SnInAu in #107; PBE+D3(BJ); volume 22.5 Å³ per atom
ScRuLa₂O₆ in #87; r2SCAN; volume 12.8 Å³ per atom
WSe3 in P4/nmm; PBE (remark: doubtful); volume 37.3 Å³ per atom
NiCoSi₄ in #123; MACE-MPA-0 (machine-learned potential); volume 13.1 Å³ per atom
body-centered cubic niobium; PBEsol; volume 17.4 Å³ per atom; vs expt.: volume 18.07 Å³/atom (diffraction)
IrLaSi₃ in #107; r2SCAN+SOC; volume 18.1 Å³ per atom; vs expt.: volume 17.99 Å³/atom (diffraction)
MnAg₂K₃F₉ in #123; PBE+U; volume 16.5 Å³ per atom
ordered Hf₀.₂₅Ti₀.₇₅O₂ in #8, (100) biaxial strain, ε = -0.5%; PBE; volume 12.8 Å³ per atom
ZnMg₂O₃ in #139; rigid-ion Morse (force field); volume 9.4 Å³ per atom
ordered Ba₀.₈Sr₀.₂O in #139; rigid-ion Morse (force field); volume 20.1 Å³ per atom
orthorhombic perovskite BTO; PBEsol; volume 12.7 Å³ per atom; vs expt.: volume 12.87 Å³/atom (diffraction)
ZnPd₂Li in #225; PBE; volume 13.8 Å³ per atom
Na3As in Fm-3m; MACE-MPA-0 (machine-learned potential); volume 22.6 Å³ per atom; vs expt.: Na3As (P63/mmc): volume 25.17 Å³/atom (diffraction)
SnSi3Ge4 in Cm, Cm order with 33% unlike pairs; CHGNet 0.3.0 (machine-learned potential); volume 23.8 Å³ per atom
In₃P₂As in #21, [010] axis strained uniaxially by +1%; PET-MAD-S 1.6 (machine-learned potential); volume 26.7 Å³ per atom
indium niobate (InNbO₄) in #115; MACE-MPA-0 (machine-learned potential); volume 11.7 Å³ per atom; vs expt.: InNbO4 (P2/c): volume 11.96 Å³/atom (diffraction)
SnHfO₄ in #115; vdW-DF-cx; volume 11.3 Å³ per atom
manganese telluride (MnTe) in #36, [010] axis strained uniaxially by +1.5%; PBEsol; volume 29.2 Å³ per atom; vs expt.: unstrained MnTe (P63/mmc): volume 25.20 Å³/atom (diffraction)
ZnBeSeTe in #156, (0001) biaxial strain, ε = -0.75%; PET-OMat-S (machine-learned potential); volume 22.9 Å³ per atom
RuNiAl2 in I4/mmm; vdW-DF-cx; volume 12.6 Å³ per atom
Hf3C2N in C2/m, +2.25% biaxial strain in the (010) plane; PET-OMAD-S (machine-learned potential); volume 12.4 Å³ per atom
Au₃Ba₂Sb₃O₈ in #155, 2.5 GPa; PW91; volume 16.3 Å³ per atom
LiSc in P4/mmm; PET-OMat-S (machine-learned potential); volume 22.4 Å³ per atom
ordered Mg₀.₂₅Zn₀.₇₅O in #156, (112̄0) biaxial strain, ε = -3.6%; rigid-ion Morse (force field); volume 11.4 Å³ per atom